Simulation summary

1. AgP₃O₈ (#12): SCAN+rVV10 volume 11.4 Å³/atom
2. Pt₄Mg₂B (#65), at 12 GPa: HSE06 volume 14.0 Å³/atom
3. Cu₂PtY₃Mg₃ (#189), at 8 GPa: r2SCAN volume 19.5 Å³/atom
4. YB6 (Pm-3m), +1% uniaxial strain along [111]: PET-MAD-S 1.6 (machine-learned potential) volume 9.6 Å³/atom
5. Hf5TaVC3 (P3m1), at 4.5 GPa: PET-OMat-S (machine-learned potential) volume 15.7 Å³/atom
6. BeCN₂ (#122), +1.5% (001) biaxial strain: mBEEF volume 9.8 Å³/atom
7. Ga₅In₂As₅Sb₂ (#160), at 1 GPa: optPBE-vdW volume 27.1 Å³/atom
8. RhRuHf₆ (#139): BLYP volume 20.4 Å³/atom
9. Mo, uniaxially strained by +1.2% along [001]: spline MEAM (force field) volume 16.0 Å³/atom; vs observed: unstrained Mo (Im-3m): volume = 15.57 Å³/atom (diffraction)
10. Y₂LaO₄ (#63), +0.75% (001) biaxial strain: MACE-MPA-0 (machine-learned potential) volume 15.3 Å³/atom
11. Zn₄SeTe₂S (#8), uniaxially strained by -0.8% along [001]: r2SCAN volume 24.6 Å³/atom
12. Ag (Im-3m), +1.2% uniaxial strain along [001]: PBEsol volume 16.7 Å³/atom; vs observed: unstrained Ag (Fm-3m): volume = 17.05 Å³/atom (293 K, diffraction)
13. AlGaIn₂P₄ (#160), -0.8% (0001) biaxial strain: PBEsol volume 22.5 Å³/atom
14. VO2 (Pbcn): MACE-MPA-0 (machine-learned potential) volume 10.3 Å³/atom; vs observed: VO2 (P21/c): volume = 9.84 Å³/atom (diffraction)
15. PdNa₂F₃Cl (#38): r2SCAN volume 15.5 Å³/atom
16. BaSiTe3 (C2/m): PBEsol volume 34.1 Å³/atom